## SnO, sheet
PBE results
remark: without LO-TO splitting
highest optical phonon frequency at Γ: 508 cm-1

## CeMg (Pm-3m), +0.8% uniaxial strain along [001]
PBEsol results
remark: without LO-TO splitting
highest optical phonon frequency at Γ: 226 cm-1

## Co<sub>2</sub>SeS (#187)
PET-OMat-S (machine-learned potential) results
remark: without LO-TO splitting
highest optical phonon frequency at Γ: 234 cm-1

## Ta<sub>4</sub>OsFe<sub>2</sub>Ir (#166)
PET-OMat-S (machine-learned potential) results
remark: without LO-TO splitting
highest optical phonon frequency at Γ: 171 cm-1

## Pb<sub>2</sub>ZrTiO<sub>6</sub> (#123)
MACE-MPA-0 (machine-learned potential) results
remark: without LO-TO splitting
highest optical phonon frequency at Γ: 716 cm-1

## KLiAu<sub>2</sub>S<sub>2</sub> (#38), -0.8% biaxial strain parallel to (001)
PBE results
remark: without LO-TO splitting
highest optical phonon frequency at Γ: 324 cm-1

## MgZnO<sub>2</sub> (#123)
PET-OMat-S+D3(BJ) (machine-learned potential) results
remark: without LO-TO splitting
highest optical phonon frequency at Γ: 508 cm-1

## CuAu-I-type Ga<sub>2</sub>SbAs, -1.6% biaxial strain parallel to (110)
MACE-MPA-0 (machine-learned potential) results
remark: without LO-TO splitting
highest optical phonon frequency at Γ: 230 cm-1

## GaAlN<sub>2</sub> (#166), at the lattice parameters of ScAlN<sub>2</sub>
PBEsol results
remark: without LO-TO splitting
highest optical phonon frequency at Γ: 600 cm-1

## InAs, (001) biaxial strain, ε<sub>∥</sub> = -3%, ε<sub>⊥</sub> = 0
revPBE+D3(BJ) results
remark: doubtful: the smearing may have much effect on the result; without LO-TO splitting
highest optical phonon frequency at Γ: 236 cm-1
experiment: unstrained InAs (F-43m): highest zone-centre phonon 214.8 cm⁻¹

## Zn<sub>2</sub>STe (#160)
PET-OMAD-S (machine-learned potential) results
remark: without LO-TO splitting
highest optical phonon frequency at Γ: 296 cm-1

## rock-salt InN (Fm-3m)
PET-MAD-S 1.6 (machine-learned potential) results
remark: without LO-TO splitting
highest optical phonon frequency at Γ: 285 cm-1
experiment: InN (F-43m): highest zone-centre phonon 457 cm⁻¹ (film, Raman scattering)

## CrOCl, sheet
r2SCAN results
remark: without LO-TO splitting
highest optical phonon frequency at Γ: 621 cm-1

## zinc-blende InP (F-43m), -1.2% biaxial strain in the (001) plane
PBEsol results
remark: without LO-TO splitting
highest optical phonon frequency at Γ: 303 cm-1
experiment: unstrained InP (zinc blende (B3), F-43m): highest zone-centre phonon 306.9 cm⁻¹ (confocal micro-Raman)

## CdZn<sub>3</sub>Se<sub>2</sub>Te<sub>2</sub> (#115)
Stillinger-Weber (force field) results
remark: without LO-TO splitting
highest optical phonon frequency at Γ: 318 cm-1

## CuPt-ordered In<sub>2</sub>PAs, -1% [0001] uniaxial strain
PET-MAD-S 1.6+D3(BJ) (machine-learned potential) results
remark: without LO-TO splitting
highest optical phonon frequency at Γ: 308 cm-1